Task: estimate the DFT-PBEsol result for CrRuSb2 (Pmc21).
Answer: density 8.953 g/cm³, mean distance to the nearest neighbour 2.603 Å, lattice constant a 3.869 Å, lattice constant b 6.447 Å, lattice constant c 5.898 Å and mean distance from the Sb site to its 8 nearest neighbours 2.819 Å

Q: What does DFT-r2SCAN give for WCrPb2O6 (Fm-3m) (under uniaxial strain of -0.8% in the [110] direction)?
A: The density is 10.05 g/cm³, the mean distance to the nearest neighbour is 2.126 Å, the shortest distance from O to its first shell of neighbours is 1.960 Å, the longest distance from O to its first shell of neighbours is 1.994 Å and the mean transverse strain is 0.261 %.

Q: What does SevenNet-l3i5 (machine-learned potential) give for BiCrTe2 (R-3m)?
A: The shear modulus (Hill average) is 6.40 GPa, the Young's modulus (Hill average) is 18.35 GPa, the elastic constant C11 is 51.32 GPa, the elastic constant C12 is 36.19 GPa, the elastic constant C13 is 33.15 GPa and the elastic constant C33 is 134.3 GPa.

Task: estimate the PET-MAD-S 1.6 (machine-learned potential) result for Mg2YSbO6 (R3) (+1.2% shear strain between [0001] and [1-100]).
Answer: energy relative to the unstrained cell 0.457 meV/atom and shear stress 1.059 GPa

Task: estimate the DFT-PBEsol result for LiPt (Pmmn) (constrained to the PtPd lattice).
Answer: transverse speed of sound in a polycrystal 1.686 km/s and elastic Debye temperature 228.0 K

Experimentally, unstrained La3InN (Pm-3m) has a volume of 26.96 Å³/atom (diffraction).
Task: estimate the SCAN result for antiperovskite La3InN (Pm-3m) (+3% biaxial strain in the (001) plane).
Answer: volume 28 Å³ per atom

Q: What does DFT-PBEsol give for In3Co3Pt2 (P-62m)?
A: The energy of formation is 0.0 eV per atom.

Experimentally, SiC (phase not stated) has an electron mass of 0.6 m_e.
Q: What does EV93 give for SiC (P3m1)?
A: The mean electron mass is 0.36 electron masses.

Task: estimate the MACE-MPA-0 (machine-learned potential) result for Ni2CaGeSi (P4/nmm) (remark: without LO-TO splitting).
Answer: top optical phonon 305 cm⁻¹

Q: What does DFT-PBEsol give for PdPtSi (F-43m)?
A: The density of states within about 0.2 eV of the Fermi level is 0.464 states/eV per atom, the mean Fermi velocity is 6.296 10⁵ m/s and the energy relative to the Pnma structure is 48.56 meV/atom.

Task: estimate the DFT-r2SCAN result for Cu5NiMn4 (P3m1) (remark: not the ground state; doubtful).
Answer: net moment 1.6 μB per atom

Task: estimate the DFT-HSE06 result for RuMg2H6 (Fm-3m) (at a pressure of 3 GPa).
Answer: calculated smallest direct gap 4.603 eV

Q: What does DFT-HSE06 give for IrFeYSi2 (I-4m2)?
A: The elastic constant C33 is 284.3 GPa, the elastic constant C44 is 106.3 GPa, the Poisson's ratio (Hill average) is 0.230, the longitudinal speed of sound in a polycrystal is 6.152 km/s, the transverse speed of sound in a polycrystal is 3.643 km/s and the elastic Debye temperature is 481.4 K.

In experiments on TiB (Pnma), the formation enthalpy is -160.25 kJ/mol (single crystal, 298.15 K, reduced from 2340 K using estimated entropy and heat capacity; uncertainty 38 kJ/mol, Knudsen effusion mass spectrometry).
Q: What does PET-OMat-S (machine-learned potential) give for TiB (I41/amd)?
A: The energy of formation is -0.8 eV per atom.

Q: What does DFT-PBEsol give for In5Co4Fe (P4/mmm)?
A: The density of states within about 0.2 eV of the Fermi level is 0.835 states/eV per atom, the spin polarisation near the Fermi level is -12.39 % and the largest spin moment on one atom is 2.231 μB.

Experiment gives Ag (P63/mmc) a volume of 18.04 Å³/atom (diffraction).
Q: What does BEEF-vdW give for 4H-Ag?
A: The volume is 19 Å³ per atom.

Task: estimate the DFT-PBEsol result for Pt3Co2Rh2Ir (Fmmm) (constrained to the IrRh2Co2Ni3 lattice).
Answer: mean distance to the nearest neighbour 2.540 Å and mean distance from the Pt site to its 12 nearest neighbours 2.556 Å

Q: What does TASK give for AgSbF4 (P4/mmm)?
A: The hole mass (harmonic mean over directions) is 1.682 m_e and the median energy of the optical transitions is 9.081 eV.

Q: What does r²SCAN+D3(BJ) give for SeS (P1) (+1% biaxial strain in the (001) plane) (remark: doubtful: it relaxed to a cell whose proportions differ from the given one's by over 8%)?
A: The volume is 26 Å³ per atom.

Q: What does DFT-r2SCAN give for Ga2Mn2Si (P-3m1)?
A: The density of states within about 0.2 eV of the Fermi level is 0.452 states/eV per atom, the spin polarisation near the Fermi level is -36.27 % and the largest spin moment on one atom is 2.503 μB.

Task: estimate the DFT-r2SCAN result for InAgCdMgS4 (Cm) (sheared by +5.4% between the [001] and [010] axes).
Answer: mean distance to the nearest neighbour 2.458 Å, shortest distance from Mg to its first shell of neighbours 2.401 Å and longest distance from Mg to its first shell of neighbours 2.514 Å

Task: estimate the HLE16 result for Al2Mg3SiO8 (Cm) (+1% (010) biaxial strain, out-of-plane dimension fixed).
Answer: calculated smallest direct gap 4.905 eV

Task: estimate the DFT-r2SCAN result for CrVB2 (Cm).
Answer: volume 9 Å³ per atom

Task: estimate the LAK result for NbCo3 (I4/mmm) (at 6 GPa) (remark: doubtful: the cell isn't fully relaxed).
Answer: density of states within about 0.2 eV of the Fermi level 0.715 states/eV per atom, mean Fermi velocity 2.978 10⁵ m/s, spin polarisation near the Fermi level -53.06 % and largest spin moment on one atom 1.596 μB